Computed values

r2SCAN-L gives NbSi5C4Ge2 (P3m1) an average volume per atom of 13.8 Å³ per atom.
rev-vdW-DF2 predicts that ZnSbSe (No. 31) has an average DOS within approximately ±0.2 eV of the Fermi level of 0.327 states/eV per atom.
DFT-HSE06 predicts that ZrTiZn (P4/mmm) has a C33 of 140.8 GPa, a C44 of 111.2 GPa, a Poisson's ratio (Hill) of 0.282, a polycrystalline longitudinal sound velocity of 5.491 km/s, an isotropic aggregate VS of 3.023 km/s and a θD from elastic constants of 380.2 K.
DFT (LDA) gives CsAuCl6 (R-3) (remark: doubtful) a mean high-frequency relative permittivity of 4.530 and a mean long-wavelength refractive index of 2.128.
MS0 gives WNi₃Mg₂ (No. 123) a formation energy from the elements of -0.04 eV per atom.
DFT (LDA) predicts that TiCo2Ge (Fm-3m) (-1% biaxial strain in the (110) plane) has a magnetic moment per atom of 0.34 μ_B/atom. Experimentally, unstrained TiCo2Ge (L2_1, Fm-3m) has a saturation moment per atom of 0.485 μB.
DFT-PBEsol gives InAlBP₃ (No. 8) an electron band mass of 0.34 m_0.
r2SCANh gives Ga2PSb (Cm) a computed minimum direct band gap of 1.169 eV.
DFT-PBEsol gives Sr2ZrTiO6 (Pm) a static dielectric constant ε0 of 9.3.
DFT-r2SCAN predicts that ZrTiNi₆ (No. 65) has a frequency of the lowest Γ-point optical mode (negative values denote imaginary frequencies) of 110.7 cm^-1.
PBEsol0 predicts that Ba₄ZnCdAs₄ (No. 8) has a computed bandgap of 1.56 eV.
r2SCAN+rVV10 gives ZrS2 (P63mc) (on the lattice of VS2) a mean distance to the closest neighbouring atom of 2.472 angstrom and a mean distance d_avg of the 6 nearest atoms from the Zr site of 2.474 angstrom.
evGW@r2SCAN predicts that Cu2ZnSiSe2Te2 (Fmm2) has a computed minimum direct band gap of 0.869 eV.
AM05 predicts that AgMn₂GaSe₄ (No. 121) (remark: not the ground state; doubtful: it includes the strain energy of another functional's geometry) has a formation energy from the elements of -0.32 eV per atom.
DFT-HSE06 predicts that HgSnAs₂ (No. 122) has an average volume per atom of 28.4 Å³ per atom.
DFT (LDA) predicts that FeAlO4 (P21/c) (remark: not the ground state) has an average DOS within approximately ±0.4 eV of the Fermi level of 0.464 states/eV per atom, a spin polarization near the Fermi level of -3.46 % and a largest atomic spin magnetic moment of 1.977 Bohr magnetons.
DFT-HSE06 predicts that CsLiZrF₆ (No. 149) has a formation energy from the elements of -3.57 eV per atom.
AM05 predicts that Ni₂HfGe₂ (No. 139) has a computed bandgap of 0.00 eV.
DFT-PBEsol gives CdZn₄O₂Te₃ (No. 160) a formation energy from the elements of -0.52 eV per atom.
B3LYP+SOC gives Ba3Al2MoO9 (P-3m1) (at 6 GPa) an average volume per atom of 12.2 Å³ per atom.
PET-OMat-S (machine-learned potential) gives Co₈Al₃C (No. 89) an average volume per atom of 11.4 Å³ per atom.
PET-OMat-S (machine-learned potential) predicts that CdGaBiSe (No. 160) has a formation energy from the elements of -0.28 eV per atom.
r2SCAN+D3(BJ) gives Rb₂CaZnF₆ (No. 225) (with the lattice vectors of Rb₂CaCdF₆) (remark: without LO-TO splitting) a highest Γ-point phonon frequency of 422 cm^-1.
DFT-PBEsol predicts that Ta₄WMoRu₂ (No. 38) has an intrinsic resistivity at 300 K of 12.4 uOhm cm.
DFT-HSE06 gives K₃RbPd₂H₄ (No. 38) a computed bandgap of 1.50 eV.
PET-OMat-S (machine-learned potential) predicts that Rh₂AgGe (No. 123) has a G_Hill of 45.34 GPa, an E_Hill of 125.0 GPa, a C11 of 289.3 GPa, a C12 of 74.99 GPa, a C13 of 151.9 GPa and a C33 of 211.2 GPa.
DFT-HSE06 gives Zn5S2Se3 (R-3m) an average volume per atom of 17.9 Å³ per atom.
PET-MAD-S 1.6 (machine-learned potential) predicts that zinc-blende silicon carbide (under biaxial strain of +1% in the (110) plane) has an average volume per atom of 10.5 Å³ per atom. As measured, unstrained SiC (F-43m) has a volume of 10.35 Å³/atom (diffraction).
PET-MAD-S 1.6 (machine-learned potential) predicts that FrSr2F5 (I4/mmm) has a formation energy from the elements of -3.74 eV per atom.
DFT-r2SCAN predicts that Cd₃ZnO₄ (No. 6) (under +1.8% shear between [001] and [010]) has a strain energy per atom of 0.279 meV atom⁻¹ and a shearing stress (τ) of 0.331 GPa.
DFT-PBEsol predicts that Pt₆ZnGa (No. 65) has an isotropic aggregate VS of 1.395 km/s and a θD from elastic constants of 192.5 K.
DFT-r2SCAN predicts that B₃N₂P (No. 119) has a formation energy from the elements of -0.59 eV per atom.